First-principles data

In the lab, CrSn2 (Fddd) shows a volume of 19.68 Å³/atom (diffraction). SG4 gives CrSn2 (Fddd) a volume of 19 Å³ per atom.